Computed values

The (100) face of ScTaRu₂Si₂ (No. 31) (4.0 Å thick film) was studied in r2SCAN+rVV10 (remark: doubtful: it includes the strain energy of another functional's geometry), where its surface energy γ equals 2.5 J m⁻².
The (010) face of RuVO₄ (No. 14) (9.5 Å thick film) was studied in r2SCAN, where its near-Fermi-level density of states (DOS, window half-width ≈ 0.2 eV) equals 0.604 states/eV per atom.
Within PBE, a sheet of BiSbI5Br is found to have an E_f of -0.6 eV/atom.
Within PBEsol, a neutral H interstitial in Mg2AsH (P4/mmm) (32-atom cell) is found to have a maximum atomic displacement in the host lattice of 0.993 Å.
Within PBE, the (101) face of CoNiSi₄ (No. 123) (9.2 Å thick film) is found to have a near-Fermi-level density of states (DOS, window half-width ≈ 0.2 eV) of 0.220 states/eV per atom.
ZrP2 (Pnma) was studied in PET-OMat-S (machine-learned potential), where its E_f equals -1.0 eV/atom.
The (112̄0) face of CdMnS₂ (No. 160) (6.1 Å thick film) was studied in PBE (remark: not the ground state), where its net magnetization equals 1.2 Bohr magnetons per atom.
Silicon at the phosphorus position (Si_P) in AlBP₂ (No. 115) (1 of 16 replaced) was studied in HSEsol, where its computed max. energy gap near E_F equals 0.325 eV and its computed energy of the lowest unoccupied state relative to the highest occupied state equals 0.000 eV.
The (100) face of In₂S₂Se (No. 5) (4.9 Å thick film) was studied in PBEsol+D3(BJ), where its computed lowest direct band-gap energy E_dir equals 0.930 eV.
The (100) face of Ag₂HgSiTe₄ (No. 121) (15.7 Å thick film) was studied in HSEsol, where its E_vac − E_VBM equals 5.9 eV.
The (10-10) surface of Na2ThF6 (P-62m) (20.7 Å film) was studied in r2SCAN+D4, where its E_vac − E_VBM equals 8.3 eV.
Within r2SCAN+rVV10, the (100) face of SrIn₂Al₂ (No. 44) (4.7 Å thick film) is found to have a near-Fermi-level density of states (DOS, window half-width ≈ 0.2 eV) of 0.596 states/eV per atom.
Within HSE06@PBE, a neutral germanium-on-tin antisite defect (Ge_Sn) (site 1 of 2) in Sn₂GeSi₃N₈ (No. 6) (supercell size: 28 atoms) is found to have a computed max. energy gap near E_F of 3.466 eV and a computed energy of the lowest unoccupied state relative to the highest occupied state of 3.466 eV.
Within PBE, the neutral oxygen vacancy (V_O) (site 5 of 8) in HfZrTi₂O₈ (No. 25) (supercell size: 24 atoms) (remark: doubtful: the moment doesn't fit the electron count, so bands are partly filled on this k-mesh) is found to have a cell spin magnetic moment of 0.750 μ_B and a maximum local spin moment of 0.058 μ_B.
Within r2SCAN, WMn₂B₄ (No. 71) is found to have a computed energy band gap of 0.0 eV.
The (010) face of titanium monosilicide (TiSi) (No. 65) (12.7 Å thick film) was studied in AM05 (remark: doubtful: it includes the strain energy of another functional's geometry), where its surface energy γ equals 1.5 J m⁻².
Within EAM (force field), CoPd₂Ni₂ (No. 107) is found to have a compression modulus of 160 GPa.
Within PBEsol, ordered AlAs₀.₂₅P₀.₇₅ (No. 215) is found to have a cell volume per atom of 21 Å³ per atom.
Within SevenNet-l3i5 (machine-learned potential), tungsten digermanide (WGe₂) (No. 139) is found to have a cell volume per atom of 15 Å³ per atom.
Within LDA, HgB₂CSi (No. 31) is found to have a near-Fermi-level density of states (DOS, window half-width ≈ 0.4 eV) of 0.117 states/eV per atom.
Y₃Si₂I (No. 164) was studied in PET-OMat-S (machine-learned potential), where its cell volume per atom equals 28 Å³ per atom.
A sheet of MoSeTe (P-3m1) (3 layers) was studied in PBE+D3(BJ), where its computed energy band gap equals 0.4 eV.
The neutral aluminum vacancy (V_Al) in AgAl (No. 166) (supercell size: 32 atoms) was studied in PBE, where its average outward breathing displacement of the defect's nearest neighbours equals -0.017 Å and its maximum atomic displacement in the host lattice equals 0.031 Å.
Molybdenum at the tungsten position (Mo_W) in D019 WCo₃ (No. 194) (1 of 6 replaced) was studied in AM05 (remark: doubtful: the smearing may have much effect on the result), where its cell spin magnetic moment equals 0.015 μ_B and its maximum local spin moment equals 0.001 μ_B.
The (100) face of ordered AlP₀.₆As₀.₄ (No. 44) (4.0 Å thick film) was studied in r2SCAN, where its E_vac − E_VBM equals 6.1 eV.
The (111) face of L12 AuAg₃ (No. 221) (7.2 Å thick film) was studied in PBE+D4, where its E_vac − E_F equals 4.8 eV.
Within HSE06, the (112̄0) face of ordered ZnSe₀.₅Te₀.₅ (No. 156) (4.1 Å thick film) is found to have a computed energy band gap of 3.7 eV. Experimentally, bulk ZnSe0.5Te0.5 (alloy, F-43m) has a band gap of 2.3 eV.
Within RPBE, B1 indium nitride (remark: doubtful) is found to have a near-Fermi-level density of states (DOS, window half-width ≈ 0.2 eV) of 0.026 states/eV per atom.
Within r2SCAN, the (110) surface of ScInN2 (P4/mmm) (9.1 Å film) is found to have an electron affinity (EA) of 3.5 eV.
Within LDA, disilicon dinitride oxide (Si₂N₂O) (No. 36) is found to have an a-axis lattice constant of 8.887 Å, a unit-cell parameter b of 5.495 Å, a length of lattice vector c of 4.845 Å, a density ρ of 2.813 g/cm3, an average nearest-neighbor distance ⟨d_NN⟩ of 1.662 Å and a minimum atomic pair distance r_min of 1.625 Å. When it is measured, a = 8.872, b = 5.492, c = 4.849 Å (diffraction, on the paper's own axes) and the density is 2.84 g/cm³ (sinoite).
Arsenic at the carbon position (As_C) (next to 3 Si) in ordered Ge₀.₅Si₀.₅C (No. 156) (1 of 18 replaced) was studied in PBE+D3(BJ) (remark: doubtful), where its length of lattice vector c equals 6.671 Å and its change in cell volume per atom equals 1.958 %.
The (100) face of Ru₃Co₄ (No. 12) (4.1 Å thick film) was studied in PBE, where its E_vac − E_F equals 4.7 eV.